BaLu2Se4 (Pnma): calculated and measured properties

Volume. Calculations give 27.44 Å³/atom with r2SCAN+rVV10 and 27.87 Å³/atom with r2SCAN. Measurements give 27.54 Å³/atom (293 K, diffraction).

Density. Calculations give 6.83 g/cm³ with r2SCAN and 6.94 g/cm³ with r2SCAN+rVV10. Measurements give 6.97 g/cm³ (CaFe2O4 type, X-ray).